compound  symmetry  system  observed  functional  remark  result
Cu3S2  R32  -  -  DFT (r2SCAN)  -  density of states within about 0.2 eV of the Fermi level 1.006 states/eV per atom
YCuTl5  P4/mmm  at the lattice parameters of YCuIn5  -  HSEsol  doubtful  density of states within about 0.2 eV of the Fermi level 0.393 states/eV per atom
Na4BaAs2  R-3m  -  -  PET-MAD-S 1.6 (machine-learned potential)  without LO-TO splitting  highest zone-center phonon 219 cm⁻¹
Ti2VSn  P4/mmm  at the lattice parameters of Ti2TaSn  -  DFT (r2SCAN)  -  phonon-limited resistivity at 300 K 62.6 μΩ cm
BaSr3Br4I4  I4mm  -  -  DFT (r2SCAN)  -  density 4.696 g/cm³; mean distance to the nearest neighbour 3.252 Å; lattice constant a 7.163 Å; lattice constant c 16.92 Å; mean distance from Ba to its 9 nearest neighbours 3.502 Å; mean distance from Sr to its 9 nearest neighbours 3.461 Å
Al4P2AsSb  R3m  -  -  DFT (PBEsol)  -  formation energy -0.37 eV per atom
AgInSe2O8  C2/m  -  -  SevenNet-0 (machine-learned potential)  -  lowest optical phonon at the zone centre (negative if imaginary) 22.77 cm⁻¹
delafossite copper aluminum oxide  R-3m  (10-10) plane strained biaxially by +0.5%  -  DFT (r2SCAN)  -  calculated smallest direct gap 2.884 eV
RbAlBrCl5  P1  -  -  vdW-DF3-opt1  -  formation energy -1.54 eV per atom
BaCu3  R-3m  at the lattice parameters of BaPt3  -  DFT (r2SCAN)  -  calculated band gap 0.00 eV
Si3GeN4O2  P1  -  -  DFT (r2SCAN)  -  mean electronic relative permittivity 3.344; long-wavelength refractive index (mean over directions) 1.829
BaSeBr  Immm  at the lattice parameters of BaSeI  -  DFT (PBEsol)  -  lowest optical phonon at the zone centre (negative if imaginary) 30.56 cm⁻¹; mean electronic relative permittivity 3.661; long-wavelength refractive index (mean over directions) 1.913
Rb2ZrCl2Br4  C2/m  on the lattice of Rb2TiCl2Br4  -  DFT (PBEsol)  -  calculated band gap 2.77 eV
VWGe2Si2  P4mm  -  -  PET-OMAD-S (machine-learned potential)  without LO-TO splitting  highest zone-center phonon 387 cm⁻¹
Sc9Ni2Pd  Immm  -  -  BEEF-vdW  -  volume 20.5 Å³ per atom
LaPtGe2Si  I4mm  -  -  DFT (PBEsol)  -  volume 19.2 Å³ per atom
EuZn3In  I4mm  -  -  DFT (r2SCAN)  -  bulk modulus 58 GPa
MgHfN2  I4_1/amd  -  -  RPA@r2SCAN  -  formation energy -1.60 eV per atom
In3Sn  Pm-3m  -  -  hybrid DFT (HSE06)  -  volume 27.2 Å³ per atom
Na2CaHfTe4  P2/m  -2.4% biaxial (001) strain at constant perpendicular cell length  -  DFT (PBEsol)  -  energy relative to the unstrained cell 9.036 meV/atom; mean in-plane stress, positive in tension -2.111 GPa
CaInAsO  P6_3mc  -  -  DFT (PBEsol)  doubtful: two programs disagree under PBEsol  mean electronic relative permittivity 8.351; long-wavelength refractive index (mean over directions) 2.890
Ti5SnIn2O2  I4/mmm  -  -  r2SCAN+D3(BJ)  doubtful: the cell and its end members may not have kept one structure  energy of mixing from Ti3InO and Sn3InO in the Pm-3m structure 14.54 meV/atom
zinc-blende beryllium oxide  -  -  BeO (P63mc): volume = 6.90 Å³/atom (diffraction)  Tersoff (force field)  -  volume 7.4 Å³ per atom
GaSF  R3m  at 6 GPa  -  HSE12+SOC  -  calculated smallest direct gap 5.204 eV